First-principles data

Calculations on the zinc-blende BN(110) surface (t_film = 5.1 Å) with HSE06@PBE yield an ionization energy of 7.41 eV.
Calculations on the Au2Cu(0001) surface in P-3m1, trigonal (t_film = 19.8 Å) with SevenNet-0 (machine-learned potential) yield a γ_surf of 0.52 J m-2.
With DFT-PBEsol, we obtain for the (001) surface of GeSiO4 in P21/c (7.0 Å film) an ionization energy of 7.25 eV.
With DFT-PBE, we obtain for the Al4P2AsSb(11-20) surface in R3m, rhombohedral (t_film = 4.1 Å) a computed minimum direct energy gap of 1.955 eV.
With DFT-r2SCAN, we obtain for O substituting for C in V3CN2 in P-3m1 (1 in 4) an electronic density of states near the Fermi level (within about 0.4 eV) of 0.704 states/eV per atom.
With PBE+D3(BJ), we obtain for a two-dimensional (2D) nanosheet of HfSeTe in P2/m, monoclinic (1 monolayer) an E_vac − E_F of 4.85 eV.
Calculations on the neutral point defect v_C (site 1 of 2) in Hf6ZrTiC2N6 in Pm, monoclinic (32-site supercell) with DFT-r2SCAN yield an electronic density of states near the Fermi level (within about 0.4 eV) of 0.322 states/eV per atom.
With DFT-PBE, we obtain for the γ-LiAlO2(001) surface (t_film = 9.4 Å) a conduction band minimum below the vacuum level of 2.57 eV.
With HSE06@PBE, we obtain for a two-dimensional (2D) nanosheet of BiSbTe3 in C2/m, monoclinic (2 layers thick) a computed minimum direct energy gap of 0.747 eV.
With LAK, we obtain for the point defect Br_Se (site 1 of 2) in Cd3S2Se in P3m1, trigonal (1 of 6 replaced) a computed widest gap in the density of states around E_F of 1.518 eV and a computed energy gap between occupied and unoccupied states of 0.000 eV.
With DFT-r2SCAN, we obtain for the MgY2C2(11-20) surface in P-6m2, hexagonal (t_film = 3.7 Å) an electronic density of states near the Fermi level (within about 0.2 eV) of 0.495 states/eV per atom.
With DFT-PBE, we obtain for the Hf2GaSi(100) surface in Pmn2_1, orthorhombic (t_film = 7.4 Å) an electronic density of states near the Fermi level (within about 0.2 eV) of 0.601 states/eV per atom.
With DFT-PBEsol, we obtain for Si substituting for N (next to 3 Al and 1 Ga) in GaAl3N2As2 in R3m (1 in 8) an electronic density of states near the Fermi level (within about 0.4 eV) of 0.143 states/eV per atom.
With DFT (LDA), we obtain for the point defect As_C (next to 3 Nb and 1 Si) in NbSiC2 in P6_3mc, hexagonal (1 of 16 replaced) a cell parameter a of 3.165 Å, a unit cell dimension c of 11.30 Å, an average distance from the dopant site to its 4 nearest neighbors of 2.420 Å and an atomic volume change ΔΩ/Ω_0 of 2.809 %.
Experiment gives HfO2 (phase not stated) an electron affinity of 2.7 eV. Calculations on the (001) surface of monoclinic HfO2 in P21/c (5.2 Å film) with DFT-PBE yield a conduction band minimum below the vacuum level of 2.93 eV.
With PET-OMat-S (machine-learned potential), we obtain for the point defect Bi_S (site 4 of 6) in Be2Zn6S6TeSe in Pm, monoclinic (1 of 12 replaced) a substitution energy of 3.51 eV.
Measurements on MoWS4 (alloy, P63/mmc) find a band gap of 2.2 eV (1 layer, 300 K, scanning tunnelling spectroscopy). With HSE06@PBE, we obtain for a two-dimensional (2D) nanosheet of MoWS4 in Cm, monoclinic (2 layers thick) a computed E_g of 1.79 eV.
With HSE06@PBE, we obtain for the Ga2SeS(100) surface in Pmn2_1, orthorhombic (t_film = 3.7 Å) a computed minimum direct energy gap of 2.232 eV.
Calculations on the sphalerite-type CdSe(110) surface (t_film = 8.8 Å) with DFT-r2SCAN yield a γ_surf of 0.36 J m-2.
With PBE+D3(BJ), we obtain for the neutral point defect v_H (site 2 of 2) in a sheet of CaH4CdO4 (20-site supercell) a total spin magnetic moment of the cell of 1 μ_B and a highest spin moment of any atom of 0.594 μ_B.
With LAK, we obtain for the neutral point defect Na_K in KNaSb2O6 in R3, rhombohedral (relative to the pure elements, supercell of 40 atoms) (remark: doubtful: it includes the strain energy of another functional's geometry) a formation energy of 0.26 eV.
With DFT-PBEsol, we obtain for InAl3As4 in Cc, monoclinic a density of 4.264 g cm⁻³, an average nearest-neighbor distance of 2.474 Å, a cell parameter a of 14.16 Å, a b-axis length of 8.172 Å, a unit cell dimension c of 7.075 Å and an angle between the a and c axes of the conventional cell of 109.5 deg.
With WC, we obtain for BaSrZrRuO6 in Pmmm, orthorhombic (remark: doubtful: it includes the strain energy of another functional's geometry) a ΔE_mix vs. P4/mmm Sr2ZrRuO6 and P4/mmm Ba2ZrRuO6 of 1.520 meV atom⁻¹.
With DFT-PBE, we obtain for Hf3ZrO8 in I-42m, tetragonal a static ε_r of 149.0.